DFT results

With HSE06@PBE, we obtain for CdZnS2 (Cm) a computed direct band gap of 2.527 eV.
With PBE, we obtain for Cu2AlGaO4 (P-3m1, No. 164) a length of lattice vector a of 2.951 angstrom, a c lattice constant of 11.50 angstrom, a crystallographic density Dx of 5.510 g/cm³, an average distance from each atom to its closest neighbor of 1.902 angstrom, a min. Ga–1NN distance of 1.998 angstrom and a distance from Ga to its farthest first-shell neighbor of 1.998 angstrom.
Calculations on LiInO2 (P4/nmm, No. 129) with r²SCAN+D3(BJ) yield a conduction-band effective mass of 0.45 m_e.
With PBEsol, we obtain for Ba2TiZrO6 (P4/mmm, No. 123) (at 6 GPa) a relative volume change of -3.257 %.
With GFN1-xTB (tight binding), we obtain for AlB7P8 (Pmm2) a cell volume per atom of 16.8 Å3/atom.
With r2SCAN, we obtain for ScFeGe (P-62m, No. 189) (no spin) a density of states within about 0.4 eV of the Fermi energy of 0.598 states/eV per atom.
With PET-OMat-S (machine-learned potential), we obtain for LaHf3Bi5 (P-62m, No. 189) a cell volume per atom of 40.8 Å3/atom.
Calculations on WS2 (P63/mmc) (+2% biaxial strain in the (0001) plane, other dimensions held) with PBE+D3(BJ) yield an energy difference ΔE with respect to the unstrained lattice of 12.45 meV/atom and an average in-plane stress (tensile positive) of 5.660 GPa.
Calculations on rhombohedral Al4C3 (-1.6% biaxial strain in the (0001) plane) with GLLB-SC yield a conduction-band effective mass of 0.38 m_e.
Calculations on CsCl-type LaZn (Pm-3m) with LDA yield a cell volume per atom of 24.8 Å3/atom. Experiment gives it a volume of 26.37 Å³/atom (diffraction).
Calculations on CdPbO2 (P21/m, No. 11) (on the lattice of CdSnO2) with PBE+D3(BJ) yield an average distance from each atom to its closest neighbor of 2.195 angstrom and a ⟨d⟩ from the Pb site to its 4 NNs of 2.289 angstrom.
With PET-OMat-S (machine-learned potential), we obtain for Li5Cl4Br (R-3m, No. 166) a compression modulus of 30 GPa.
With LDA, we obtain for TaNbN2 (Cm, No. 8) (-1.2% uniaxial strain along [001]) a computed energy band gap of 0.00 eV.
With PBE+D3(BJ), we obtain for InGaS2 (P-6m2, No. 187) (+3% uniaxial strain along [0001]) a cell volume per atom of 24.4 Å3/atom.
Calculations on ScGe2BiSe5 (P3m1, No. 156) (+2% biaxial strain in the (0001) plane, other dimensions held) with LDA (remark: doubtful) yield a density of states within about 0.2 eV of the Fermi energy of 0.181 states/eV per atom.
With PBE, we obtain for In3AlP2As2 (Cm) a cell volume per atom of 26.3 Å3/atom.
With PBEsol, we obtain for GaN a Hill-averaged shear modulus GH of 106.9 GPa, a VRH Young's modulus of 270.7 GPa, a c11 of 351.4 GPa, a c12 of 135.9 GPa and a c13 of 95.45 GPa. Experimentally, it has a shear modulus of 123 GPa (isotropic average of measured elastic constants), a Young's modulus of 287 GPa (wurtzite), a C11 of 390 GPa (298 K), a C12 of 145 GPa (wurtzite) and a C13 of 106 GPa (wurtzite).
Calculations on TaNb3Se8 (P2/m, No. 10) (on the lattice of TaNb3S8) with PBE (remark: doubtful: the average over energy may be far from the value at the Fermi level itself, and can even change the other way) yield a density of states within about 0.4 eV of the Fermi energy of 0.501 states/eV per atom.
With r²SCAN+rVV10, we obtain for GeBiSb3Te7 (P3m1, No. 156) (-0.75% biaxial strain in the (0001) plane) an energy difference ΔE with respect to the unstrained lattice of 0.920 meV/atom and an average in-plane stress (tensile positive) of -0.605 GPa.
Calculations on CsRbSn2Br6 (P4/mmm) with SevenNet-0 (machine-learned potential) yield a ΔHf of -1.33 eV/atom.
With PBE, we obtain for W2Mo2GeSi7 (P4mm, No. 99) a cell volume per atom of 13.9 Å3/atom.
Calculations on In2AlP2As (P3m1) with PBE yield a ΔHf of -0.31 eV/atom.
With r2SCAN, we obtain for a two-dimensional structure of NbTeSe an average distance from each atom to its closest neighbor of 2.668 angstrom, a thickness d from the bottommost to the topmost atom of 3.829 angstrom, a length of lattice vector a of 3.586 angstrom, a lattice constant b of 6.200 angstrom and a ⟨d⟩ from the Nb site to its 6 NNs of 2.708 angstrom.
Calculations on ZnSnO2 (P4mm) with r²SCAN+D3(BJ) yield a computed energy band gap of 1.71 eV.